| compound | space group | system | theory | remark | result | expt. |
|---|---|---|---|---|---|---|
| B3 beryllium selenide | - | -1.2% strain applied along the [111] axis | PBE+D3(BJ) | - | energy relative to the unstrained cell 1.288 meV/atom; uniaxial stress, positive in tension -2.014 GPa | - |
| SbBa₃ | Fm3̄m | - | BLYP | - | computed band gap 0.00 eV | - |
| CdSiMoO₆ | P312 | +3.6% strain applied along the [11̄00] axis | DFT-PBEsol | - | lowest optical phonon at the zone centre (negative if imaginary) -32.49 cm⁻¹; mean electronic relative permittivity 5.492; long-wavelength refractive index (mean over directions) 2.344 | - |
| Sr₂HfTiO₆ | P4/m | (001) in-plane biaxial strain of +1.5%, no out-of-plane cell relaxation | MACE-MPA-0 (machine-learned potential) | - | energy relative to the unstrained cell 6.401 meV/atom; mean in-plane stress, positive in tension 5.038 GPa | - |
| AlLuO₃ | P3m1 | - | DFT-PBE | - | volume 12.5 Å³/atom | - |
| In₂Ga₃P₃As₂ | Cm | (100) biaxial strain, ε = -1.5% | HSE06@PBE | - | computed band gap 1.25 eV | - |
| CsCl-type AgZn | - | (001) biaxial strain, ε = -1.5% | LAK | - | volume 16.9 Å³/atom | unstrained AgZn (Pm-3m): volume = 15.72 Å³/atom (diffraction) |
| MnFe₂Co₉ | P4/mmm | - | DFT-PBE | - | volume 11.2 Å³/atom | - |
| CdSnSTe | P4/mmm | - | DFT (r2SCAN) | - | volume 26.5 Å³/atom | - |
| Ti4GeSi7 | C2 | - | SevenNet-0 (machine-learned potential) | - | volume 14.5 Å³/atom | - |
| TaW | Cmmm | (001) biaxial strain, ε = +2.4% | WC | - | computed band gap 0.00 eV | - |
| barium hafnium sulfide | I4/mcm | - | DFT-PBEsol | doubtful | hole mass (harmonic mean over directions) 0.357 m_e | - |
| ordered Sn₀.₅Ge₀.₅ | C2/m | (001) biaxial strain, ε = +0.75% | optB86b-vdW | - | volume 23.7 Å³/atom | - |
| ordered HgSe₀.₅Te₀.₅ | R3m | - | DFT-PBEsol | - | lowest optical phonon at the zone centre (negative if imaginary) 20.10 cm⁻¹ | - |
| Cs₂AuBiI₆ | P4/mmm | - | DFT-PBEsol | - | volume 42.8 Å³/atom | - |
| ordered PtGe₀.₁₂₅Si₀.₈₇₅ | Pm | - | DFT-PBE | - | lattice constant a 6.024 Å; lattice constant b 3.636 Å; lattice constant c 11.37 Å; density 12.20 g/cm³; mean distance to the nearest neighbour 2.442 Å; β of the conventional cell 90.13 ° | - |
| GeBi4Te7 | P-3m1 | - | SCAN | doubtful: it includes the strain energy of another functional's geometry | formation energy -0.14 eV/atom | formation enthalpy = -231.7 kJ/mol (powder, 298 K, EMF of concentration cells) |
| Sc3NiBC3 | Cm | - | DFT-PBE | - | mean distance from the Ni site to its 4 nearest neighbours 2.144 Å | - |
| Cu₃Co₃O₈ | R3̄m | - | DFT-PBE | - | net magnetic moment 0.27 μB/atom | - |
| Sr2HfPbO6 | P4/mmm | - | DFT-PBEsol | doubtful | hole mass (harmonic mean over directions) 0.589 m_e | - |
| LaAlO3 | P3m1 | - | DFT-PBE | doubtful: the cell is unstable against strain in DFT | elastic constant C11 152.2 GPa; elastic constant C12 116.0 GPa; elastic constant C13 48.49 GPa; elastic constant C33 56.61 GPa; elastic constant C44 28.98 GPa | - |
| aluminium tantalate | Cmmm | - | DFT-PBE | - | bulk modulus 211 GPa | - |
| Tl₂AgTiF₆ | Fm3̄m | (001) biaxial strain, ε = +0.5% | DFT-PBE | doubtful | density of states within about 0.2 eV of the Fermi level 0.657 states/eV per atom | - |
| TiW2 | Cmmm | -1.5% biaxial strain in the (001) plane | revPBE | - | density of states within about 0.2 eV of the Fermi level 0.935 states/eV per atom; energy relative to the unstrained cell 7.658 meV/atom; mean in-plane stress, positive in tension -5.232 GPa | - |
| Y2STe2 | P-6m2 | - | DFT (r2SCAN) | - | volume 34.0 Å³/atom | - |
| Li₂AgGe | R3̄m | under 3 GPa | DFT-PBE | - | density of states within about 0.4 eV of the Fermi level 0.183 states/eV per atom | - |
| PbB2SnO6 | R-3 | - | LAK | - | formation energy -2.28 eV/atom | - |
| Ba₂SnRuO₆ | C2/m | - | revTPSS | - | net magnetic moment 0.20 μB/atom | - |
| ScAuGa | P6₃mc | - | PET-MAD-S 1.6 (machine-learned potential) | - | shear modulus (Hill average) 40.39 GPa; Young's modulus (Hill average) 105.6 GPa; elastic constant C11 182.9 GPa; elastic constant C12 99.55 GPa; elastic constant C13 64.37 GPa; elastic constant C33 87.08 GPa | - |
| Ge₂ZrSnO₆ | R3m | (101̄0) biaxial strain, ε = +2% | DFT-PBEsol | - | energy relative to the unstrained cell 5.429 meV/atom; mean in-plane stress, positive in tension 3.260 GPa | - |
| zirconium mononitride | P6₃/mmc | - | DFT-PBEsol | - | volume 11.8 Å³/atom | ZrN (Fm-3m): volume = 11.99 Å³/atom (diffraction) |
| ordered Ti₀.₇₅Zr₀.₂₅N | C2/m | - | DFT (r2SCAN) | - | volume 10.2 Å³/atom | - |